Simulation summary

## Pb4S3Se [Imma]
SCAN results
remark: doubtful: it includes the strain energy of another functional's geometry
energy of formation: -0.57 eV/atom

## TaZr3Si2Ge2 [Pm]
vdW-DF-cx results
remark: doubtful: it includes the strain energy of another functional's geometry
energy of formation: -0.74 eV/atom

## L12 AlFe3 [Pm-3m, No. 221], FM state
r2SCAN+rVV10 results
remark: doubtful: it includes the strain energy of another functional's geometry
energy of formation: -0.18 eV/atom
measured: AlFe3 (Fm-3m): formation enthalpy = -0.202 eV/atom (assessed experimental data)

## GaAgO2 [P3m1, No. 156]
LDA results
energy of formation: -1.13 eV/atom

## Ge5C3 [Pm]
PBE results
remark: doubtful: it includes the strain energy of another functional's geometry
energy of formation: 0.58 eV/atom

## LuAgZnP2 [P3m1]
PET-MAD-S 1.6 (machine-learned potential) results
energy of formation: -0.76 eV/atom

## Cd4Gd4Mg3Li [Amm2, No. 38]
PBE+U results
energy of formation: -0.21 eV/atom

## ordered AlAs0.5Sb0.5 [P3m1, No. 156]
PBEsol results
energy of formation: -0.23 eV/atom

## Zr2SrBaO6 [P4/mmm, No. 123]
revPBE results
remark: doubtful: it includes the strain energy of another functional's geometry
energy of formation: -3.11 eV/atom

## In4C3 [R-3m]
PBEsol results
energy of formation: 0.98 eV/atom

## NbSe2F [P4/mmm]
PBEsol results
energy of formation: -1.12 eV/atom

## Ga3InP3As [Amm2, No. 38]
r2SCAN results
energy of formation: -0.46 eV/atom

## HfTiSiGe [Pmmm]
PET-OMAD-S (machine-learned potential) results
energy of formation: -0.52 eV/atom

## Sn3Mn3GeO8 [P1, No. 1]
PBE+U results
energy of formation: -1.66 eV/atom

## InGaSeTe [P-6m2]
optB88-vdW results
energy of formation: -0.40 eV/atom

## ordered Ge0.5Si0.5O2 [P21, No. 4]
r2SCAN results
remark: doubtful: it includes the strain energy of another functional's geometry
energy of formation: -2.40 eV/atom